According to PET-OMAD-S (machine-learned potential), Sc3YAl2N6 in Cm has a formation energy per atom of -1.61 eV/atom. According to SevenNet-0 (machine-learned potential), Sr2ZrRuO6 in P4/mmm (remark: not the ground state) has a formation energy per atom of -2.48 eV/atom. At the GGA-PBEsol level, Ni4CuAl5 in P4/m shows a formation energy per atom of -0.60 eV/atom. According to PET-OMAD-S (machine-learned potential), TiTa4Ru5 in P4/mmm has a formation energy per atom of -0.40 eV/atom. At the rev-vdW-DF2 level, Pb3GeO4 in Cm shows a formation energy per atom of -1.21 eV/atom. According to r²SCAN, TaSiC2 in P3m1 (remark: doubtful: it includes the strain energy of another functional's geometry) has a formation energy per atom of -0.11 eV/atom. According to MS2, PbSiCTe in R3m (remark: doubtful: it includes the strain energy of another functional's geometry) has a formation energy per atom of 0.69 eV/atom. According to r²SCAN, NiCuAl2 in R3m (remark: doubtful: it includes the strain energy of another functional's geometry) has a formation energy per atom of -0.10 eV/atom. At the PET-OMAD-S (machine-learned potential) level, ZrTiN2 in P2/m shows a formation energy per atom of -1.92 eV/atom. At the GGA-PBE level, FePtPdNi in Pmm2 shows a formation energy per atom of -0.13 eV/atom. According to GGA-PBEsol, PbGeZrTiO6 in Pmm2 has a formation energy per atom of -2.37 eV/atom. According to LAK, orthorhombic cobalt ditelluride (remark: doubtful: it includes the strain energy of another functional's geometry) has a formation energy per atom of 0.08 eV/atom. When it is measured, the formation enthalpy is -19.5 kcal/mol (measured at 603-723 K, corrected to 298 K with estimated heat capacity change, emf cell). At the MACE-MPA-0 (machine-learned potential) level, Ta3Pt3Ge2Si in P-6 shows a formation energy per atom of -0.45 eV/atom. At the WC level, Fe4GaAlB4 in Cmmm (remark: doubtful: it includes the strain energy of another functional's geometry) shows a formation energy per atom of -0.35 eV/atom. At the PBE+U level, Eu4IrTl in F-43m shows a formation energy per atom of -0.31 eV/atom. According to PBE+D3(BJ), CrB-type calcium monosilicide has a formation energy per atom of -0.59 eV/atom. When CaSi (Cmcm) is measured, the formation enthalpy is -99.21 kJ/mol (powder, 298 K, Knudsen effusion mass spectrometry and microbalance). According to GGA-PBE, NaCrWS4 in P2/m has a formation energy per atom of -0.71 eV/atom. At the GGA-PBE level, Ge4As2BrI in Cm shows a formation energy per atom of -0.07 eV/atom. According to r²SCAN, TiO2 in P6222 has a formation energy per atom of -3.22 eV/atom. When TiO2 (phase not stated) is measured, the formation enthalpy is -944 kJ/mol (298 K). At the GGA-PBE level, AgInTe2 in P-4m2 shows a formation energy per atom of -0.27 eV/atom. In the lab, AgInTe2 (I-42d) shows a formation enthalpy of -115.1 kJ/mol (powder, 298 K, solid-state EMF at 420-489 K). According to PET-OMAD-S (machine-learned potential), TaNbC2 in P-3m1 has a formation energy per atom of -0.35 eV/atom. According to GGA-PBEsol, BaSrSn2S6 in Imm2 has a formation energy per atom of -1.05 eV/atom. According to PET-MAD-S 1.6 (machine-learned potential), GaSc5N6 in P-6m2 has a formation energy per atom of -1.79 eV/atom. According to r²SCAN, Hf3GeO8 in P-4m2 (remark: doubtful: it includes the strain energy of another functional's geometry) has a formation energy per atom of -3.22 eV/atom.